{"formula": "HfZrCN", "sg": "P3m1, #156", "xc": "MACE-MPA-0 (machine-learned potential)", "volume [Å³ per atom]": 12.4}
{"formula": "B₆P", "sg": "R-3m, #166", "xc": "DFT (PBEsol)", "volume [Å³ per atom]": 8.7}
{"formula": "BeZnS₂", "sg": "P3m1, #156", "xc": "DFT-LDA", "volume [Å³ per atom]": 16.2}
{"formula": "L10 AuCu", "sg": "P4/mmm, #123", "experiment": "volume = 14.39 Å³/atom (diffraction)", "xc": "DFT (PBE)", "volume [Å³ per atom]": 15.1}